DFT results

AFQMC on cohesion (against r2SCAN) run on Ca2GeO4 (P-3m1) finished: AFQMC correction to E_coh = -0.07 eV atom⁻¹
PBEsol run on Mg2SiSe4 (Pnma), compare: mixture finished: electronic band gap from the PBE functional revised for solids (PBEsol) = 2.07 eV
r2SCAN run on Fe3NiSi (P2_13) finished: incompressibility = 186 GPa
r2SCAN run on LaCo2GeN (Cmcm) finished: net spin moment = 0.00 μ_B/atom
HSE06 run on IrSbSe4 (Pnma) finished: calculated E_gap = 0.55 eV
r2SCAN run on scandium monotelluride (P6_3/mmc) finished: density ρ = 5.63 g/cm^3, energy relative to competing phases = 17 meV/atom, DOS(E_F) = 0.59 per eV per atom [observed: ScTe (hexagonal, P63/mmc): density 5.65 g/cm³ (298 K)]
r2SCAN+rVV10 run on ordered GaSb0.125As0.875 (F-43m) finished: incompressibility = 72 GPa
r2SCAN run on Fe3Ir2 (C2/m) finished: cell volume per atom = 13.0 A^3/atom
rev-vdW-DF2 run on PtThTe2 (P3m1) finished: calculated E_gap = 0.39 eV
r2SCAN run on Sc5Se2 (C2/c), (510) slab finished: surface energy = 1.02 J/m2
r2SCAN run on HoFe5Al7 (Imm2) (remark: 4f moments left out) finished: net spin moment = 0.81 μ_B/atom [observed: HoFe5Al7 (alloy, I4/mmm): saturation moment per atom 0.1538 μB (2 K, magnetization along the easy [110] axis)]
r2SCAN run on WMn3B4 (Pm) finished: cell volume per atom = 9.1 A^3/atom
r2SCAN run on CeCr2Si2C (P4/mmm), (001) slab finished: surface energy = 1.63 J/m2
r2SCAN run on yttrium scandate (Ibca) finished: enthalpy of formation = -3.83 eV atom⁻¹
r2SCAN+rVV10 run on α-GeTe (R3m) finished: modulus of rigidity (G) = 29 GPa, modulus of elasticity = 68 GPa [observed: shear modulus 23.4 GPa (ultrasonic pulse-echo time of flight), Young's modulus 50.9 GPa (resonant ultrasound spectroscopy at room temperature)]
r2SCAN run on osarsite (OsAsS) (P21/c) finished: calculated E_gap = 1.27 eV [observed: band gap 1.3 eV (powder, 300 K, optical)]